First-principles data

| compound | symmetry | system | method | remark | result | measured |
|---|---|---|---|---|---|---|
| Sn6Pd4La | I-42m | (0 0 1) face, 5.0 Å thick film | DFT (r2SCAN) | - | average nearest-neighbor distance 2.759 Å; slab thickness between the outermost nuclei 3.999 Å; min. internuclear distance 2.688 Å | - |
| Mo2SSe2Te | - | ultrathin sheet | DFT (LDA) | doubtful | E_vac − E_VBM 5.21 eV | - |
| Sn12SrNa10 | I-43m | point defect Na_Sn^×, 46 atoms per supercell, pure elements as reference | DFT-PBEsol | - | formation energy 1.11 eV | - |
| ordered Cs0.6Li0.4Br | Cm | point defect I_Br (3-fold site), 1 in every 15 substituted | WC | doubtful: it includes the strain energy of another functional's geometry | energy of substitution 0.63 eV | - |
| PdCo4Fe3B8 | P1 | - | DFT-PBEsol | - | mean separation ⟨d⟩ between iron and its 7 closest neighbors 2.114 Å | - |
| hexagonal diamond Si | - | - | GFN1-xTB (tight binding) | - | volume per atom 22.0 Å³ per atom | Si (Fd-3m): volume = 20.02 Å³/atom (diffraction) |
| SrZnOTe | P63mc | - | HSEsol | - | calculated widest gap in the density of states around E_F 2.775 eV; calculated highest occupied to lowest unoccupied eigenvalue gap 2.775 eV | - |
| FeCoPdNi | P4mm | neutral Ni vacancy, 32-atom cell, from the pure elements | PET-OMat-S (machine-learned potential) | - | formation energy 1.75 eV | - |
| La2ScTiO6 | P21/c | (010) surface, 11.3 Å film | HSEsol | - | largest single-site spin moment (m_max) 0.705 μB | - |
| CdSrBaAs2 | Cmc2_1 | (0 1 0) face, 8.7 Å thick film | PBEsol+D3(BJ) | - | calculated minimum direct band gap 0.827 eV | - |
| ordered Hf0.5Ti2.5N2 | P-1 | - | r2SCAN+SOC | - | DOS near E_F (about ±0.4 eV) 0.513 states/eV per atom | - |
| AlNbO4 | P2/c | (001) surface, 4.9 Å film | hybrid DFT (HSE06) | - | surface energy per unit area 1.20 J m⁻² | - |
| NbTl2CsTe4 | I-42m | (0 0 1) face, 9.0 Å thick film | DFT-PBEsol | - | electron affinity 3.56 eV | - |
| SnLa4Se3 | I4/mmm | - | PET-MAD-S 1.6 (machine-learned potential) | - | volume per atom 30.4 Å³ per atom | - |
| ZnCd2SeTe2 | I-4m2 | (1 0 0) face, 8.8 Å thick film | HSEsol | - | E_vac − E_VBM 5.84 eV | - |
| Ga7Te10 | R32 | point defect Ag_Ga (site 1 of 3), 1 in every 14 substituted | DFT (r2SCAN) | doubtful | total spin magnetic moment of the cell 0.454 μB; largest single-site spin moment (m_max) 0.047 μB | - |
| Ni8Pt3Fe3Mn2 | Pm | - | DFT (r2SCAN) | - | DOS near E_F (about ±0.4 eV) 0.613 states/eV per atom; degree of spin polarisation around E_F -47.18 %; largest single-site spin moment (m_max) 3.848 μB | - |
| Pt3Ti3ScY2 | Amm2 | - | mBEEF | doubtful: it includes the strain energy of another functional's geometry | heat of formation -0.93 eV atom⁻¹ | - |
| CuAuSeS3 | P2_1/m | - | DFT-PBEsol | - | volume per atom 19.5 Å³ per atom | - |
| AlInSrTe4 | - | (100)-oriented film, ≈12-Å-thick layer, indices in the ordered crystal's lattice basis | optB88-vdW | - | calculated minimum direct band gap 1.325 eV | - |
| CuMoTiHf | P4mm | (1 1 0) face, 9.1 Å thick film | hybrid DFT (HSE06) | - | calculated bandgap energy 0.00 eV | - |
| CuInTe2 | I-42d | Co substituting for Cu, 1 in 8 | hybrid DFT (HSE06) | doubtful | calculated widest gap in the density of states around E_F 0.349 eV; total spin magnetic moment of the cell 2 μB | undoped CuInTe2 (I-42d): band gap = 0.95 eV |
| Ca2Al2Se5 | P-3m1 | In substituting for Al, 1 in 8 | r2SCAN+D3(BJ) | - | unit-cell parameter a 4.023 Å; unit-cell edge length c 16.69 Å; average nearest-neighbor distance at the 4-coordinate dopant site 2.612 Å; ΔV/V (per-atom volumes) 1.340 % | - |
| Ti2Rh | I4/mmm | Nb substituting for Ti, 2.78% Nb | r2SCAN+rVV10 | - | DOS near E_F (about ±0.4 eV) 0.537 states/eV per atom | - |
| HgAsP | R3m | (11-20) face, 5.1 Å thick film | mTASK | - | E_vac − E_VBM 4.46 eV | - |
| Co3V | P6_3/mmc | (0001) face, 18.0 Å thick film | MEAM (force field) | - | surface energy per unit area 2.12 J m⁻² | - |
| GdOCl | P4/nmm | (100) surface, 3.9 Å film | DFT-PBEsol | - | largest single-site spin moment (m_max) 6.818 μB | - |
| Al2SrBa2As4 | C2/m | (0 1 0) face, 8.3 Å thick film | hybrid DFT (HSE06) | - | electron affinity 2.94 eV | - |
| CuUSb2 | P4/nmm | (1 0 0) face, 4.3 Å thick film | rMS-RPBEl | - | magnetic moment per atom 0.53 μB per atom | - |
| V2TaN3 | R32 | - | DFT (r2SCAN) | - | heat of formation -1.33 eV atom⁻¹ | - |
| ordered Ba0.5Ca0.5As | P-62m | - | hybrid DFT (HSE06) | - | calculated bandgap energy 0.59 eV | - |
| SnAg2SbTe4 | P2/m | point defect Sn_Sb^×, 32 atoms per supercell, pure elements as reference | DFT-PBEsol | - | formation energy -0.37 eV | - |